Computed values

Na4Au2CTe [Amm2] (on the lattice of Na4Au2CSe) was studied in PW91 (remark: doubtful), where its density of states within about 0.2 eV of the Fermi energy equals 0.059 states/eV per atom. AgSe$_2$NbO$_7$ [Cmcm, orthorhombic] was studied in SCAN (remark: doubtful: it includes the strain energy of another functional's geometry), where its formation energy per atom equals -1.47 eV per atom. IrPtNi$_2$Si$_4$ [Pm, monoclinic] (-1% biaxial strain in the (100) plane) was studied in DFT-PBE, where its maximum distance from Ir to its first-shell neighbors equals 2.817 angstrom and its strain perpendicular to the (100) plane equals 0.976 %. K$_2$OsCl$_5$Br [I4mm, tetragonal] was studied in DFT-PBE, where its formation energy per atom equals -1.17 eV per atom. Pb$_3$Si [P$\bar{4}$m2, tetragonal] was studied in DFT (LDA), where its density of states within about 0.2 eV of the Fermi energy equals 0.242 states/eV per atom and its average v$_F$ equals 6.443 10⁵ m/s. PtPdTe4 [P2/m] was studied in PET-MAD-S 1.6 (machine-learned potential), where its compression modulus equals 39 GPa. delafossite AgInO2 [R-3m] was studied in HSE06@PBE, where its calculated E$_g$ (direct) equals 2.463 eV. Experimentally, AgInO2 (R-3m) has a smallest direct gap of 3.0 eV (3-layer polytype, powder, diffuse reflectance). Within MACE-MPA-0 (machine-learned potential), CoVO$_4$ [Cmmm, orthorhombic] (-1% biaxial strain in the (100) plane) is found to have a volume per atom of 10.1 A^3/atom. Within DFT-PBE, Zr$_2$SiGe [Pmmm, orthorhombic] is found to have a lowest optical phonon frequency at Γ (imaginary shown as negative) of 86.61 cm⁻¹. Within MS2, magnesium scandium sulfide (MgSc$_2$S$_4$) [Fd$\bar{3}$m, cubic] (started as I-42d) (remark: doubtful: it includes the strain energy of another functional's geometry) is found to have a formation energy per atom of -2.01 eV per atom. Within DFT (r2SCAN), stishovite (SiO2) [P42/mnm] is found to have a ρ of 4.266 g/cm^3, a nearest-neighbor distance averaged over all atoms of 1.762 angstrom, a lattice parameter along the a axis of 4.183 angstrom, a cell parameter along the c axis of 2.673 angstrom and a minimum nearest-neighbour distance for Si of 1.762 angstrom. Experiment gives SiO2 (P42/mnm) a density of 4.289 g/cm³ (stishovite) and a = 4.18 Å (stishovite, 296 K, X-ray diffraction). Zn$_3$S$_2$Te [P3m1, trigonal] was studied in PET-OMat-S (machine-learned potential), where its lowest optical phonon frequency at Γ (imaginary shown as negative) equals 42.70 cm⁻¹. Within DFT (LDA), Pt2Ru3 [I4/mmm] is found to have a density of states within about 0.2 eV of the Fermi energy of 1.142 states/eV per atom. Within PW91, zinc germanium dinitride (ZnGeN$_2$) [R3m, rhombohedral] (+1.6% biaxial strain in the (0001) plane) (remark: without LO-TO splitting) is found to have an ω$_{max}$(Γ) of 716 cm⁻¹. In experiments on unstrained ZnGeN2 (Pna21), the highest zone-centre phonon is 785.9 cm⁻¹ (single crystal, polarized micro-Raman). YGaAl6O12 [P1] was studied in SevenNet-l3i5 (machine-learned potential), where its volume per atom equals 10.7 A^3/atom. Within DFT-PBE, CoAu2InP7 [P21/m] is found to have a highest spin moment of any atom of 0.900 Bohr magnetons. Within DFT-PBE, Ba$_2$AgSb [Fm$\bar{3}$m, cubic] (+0.5% biaxial strain in the (110) plane) is found to have a lowest optical phonon frequency at Γ (imaginary shown as negative) of 53.02 cm⁻¹. Within DFT-PBEsol, In$_3$NSb$_2$ [P3m1, trigonal] is found to have a density of states within about 0.2 eV of the Fermi energy of 0.276 states/eV per atom. Within DFT-PBEsol, a sheet of GeCrTe$_3$ is found to have a calculated energy gap of 0.19 eV. SiGe [R-3m] was studied in DFT-PBEsol, where its G$_H$ equals 56.02 GPa, its isotropic Young's modulus in the Voigt–Reuss–Hill (VRH) scheme equals 136.6 GPa, its elastic modulus C$_{11}$ equals 163.5 GPa, its elastic modulus C$_{12}$ equals 44.76 GPa and its elastic modulus C$_{13}$ equals 35.45 GPa. Sc5In2N7 [Immm] (-2.4% uniaxial strain along [100]) was studied in PET-OMAD-S (machine-learned potential), where its volume per atom equals 11.4 A^3/atom. A sheet of germanium(II) selenide (GeSe) was studied in DFT-PBEsol (remark: doubtful), where its conduction-band effective mass equals 0.12 m0. Within DFT-PBEsol, Cs2SnAs2 [Ibam] is found to have a hole conductivity effective mass (directional harmonic mean) of 0.857 m0. Within DFT (LDA), rock salt zirconium(IV) carbide [Fm$\bar{3}$m, cubic] (at 15 GPa) is found to have a volume per atom of 11.8 A^3/atom. Measurements on ZrC (Fm-3m) at ambient pressure find a volume of 12.98 Å³/atom (298 K, diffraction). Within MACE-MPA-0 (machine-learned potential), Li$_3$Fe$_3$PdO$_8$ [R$\bar{3}$m, rhombohedral] (+1.6% biaxial strain in the (0001) plane) is found to have a volume per atom of 10.8 A^3/atom. ScAl$_3$O$_6$ [R3, rhombohedral] was studied in hybrid DFT (HSE06), where its calculated energy gap equals 7.08 eV. Rh$_5$Co$_2$Zn$_5$C$_3$ [Pmma, orthorhombic] was studied in DFT-PBE, where its formation energy per atom equals 0.02 eV per atom. Within CHGNet 0.3.0 (machine-learned potential), NaLaAlTaO$_6$ [F$\bar{4}$3m, cubic] (remark: without LO-TO splitting) is found to have an ω$_{max}$(Γ) of 930 cm⁻¹. Within DFT-PBEsol, PbHfO3 [I4/m] is found to have a volume per atom of 16.7 A^3/atom. Measurements on PbHfO3 (Pbam) find a volume of 13.97 Å³/atom (diffraction). Within DFT-PBE, Cd$_5$Se$_2$Te$_3$ [Cm, monoclinic] is found to have a calculated energy gap of 0.49 eV. In the lab, CdSe0.4Te0.6 (alloy) shows a band gap of 1.32 eV (minimum of gap versus composition). ilmenite-type potassium metaantimonate was studied in DFT-PBE, where its calculated energy gap equals 2.95 eV. A sheet of palladium diselenide (PdSe$_2$) was studied in DFT (r2SCAN), where its conduction-band effective mass equals 0.71 m0.